First-principles data

Formula & Space group & Case & observed & Method & Result \\
\hline
KCdSb & P4/nmm & - & - & HSEsol & cell volume per atom 31.1 Å³ per atom \\
Na$_4$FeO$_3$ & C2/m & - & - & r2SCAN meta-GGA & maximum local magnetic moment 3.07 μB; net magnetization 0.00 T; min(E$_{non}$-FM) − E$_{FM}$ -24.4 meV per magnetic atom \\
spinel Co$_2$TiO$_4$ & Fd$\bar{3}$m & - & formation enthalpy -1447 kJ/mol, or -2.1428 eV/atom (298 K) & r2SCAN+U & E$_f$ -2.13 eV/atom \\
CoRh$_2$Se$_4$ & Fd$\bar{3}$m & - & - & r2SCAN linear response, mean field & T_N^MFA (linear response) 366 K \\
K$_4$Ru$_2$OCl$_{10}$ & I4/mmm & - & - & HSE06 hybrid DFT & calculated E$_g$ 1.57 eV \\
TlFe2O5 & P-1 & element: Fe & - & r2SCAN meta-GGA & site-to-site spread in ⁵⁷Fe isomer shift (δ$_{max}$ − δ$_{min}$) 0.59 mm/s; ⁵⁷Fe quadrupole splitting 0.96 mm/s \\
Tl$_2$Ag$_3$InTe$_4$ & Pmn2$_1$ & - & - & r2SCAN+rVV10 & modulus of rigidity (G) 14 GPa; Young's modulus of elasticity 36 GPa \\
Rb2CrS4 & C2/m & - & - & DFT (PBE) & crystal density 2.65 g/cc; energy above the convex hull of competing phases 27 meV/atom; E$_{coh}$ per atom 3.41 eV/atom \\
L21 Mn$_2$TiSi & - & - & - & DFT (PBE) & crystal density 6.39 g/cc; energy above the convex hull of competing phases 20 meV/atom; E$_{coh}$ per atom 4.92 eV/atom; D(E$_F$) 0.72 per eV per atom \\
Na2Ba2Te3 & R-3m & - & - & DFT (PBE) & E$_f$ -1.44 eV/atom \\
Sr$_2$Pt$_2$In & Cmmm & - & Sr2Pt2In (C2/c): volume 24.86 Å³/atom (diffraction) & r2SCAN meta-GGA & cell volume per atom 26.6 Å³ per atom \\
PdCuPb & Cmcm & - & - & r2SCAN meta-GGA & crystal density 11.69 g/cc; energy above the convex hull of competing phases 97 meV/atom; E$_{coh}$ per atom 3.70 eV/atom; D(E$_F$) 0.34 per eV per atom \\
K$_2$Cu$_8$S$_7$ & P3m1 & - & - & r2SCAN meta-GGA & net spin moment 0.00 μB/atom \\
Lu$_3$Rh$_9$Sn$_3$Si$_2$ & P$\bar{6}$2m & - & - & r2SCAN meta-GGA & E$_f$ -0.94 eV/atom \\
BaMoO$_3$(SeO$_3$) & P2$_1$/c & - & - & r2SCAN+rVV10 & modulus of rigidity (G) 31 GPa; Young's modulus of elasticity 80 GPa \\
BaMnZnAs2 & I-4m2 & - & - & r2SCAN meta-GGA & calculated E$_g$ 0.39 eV \\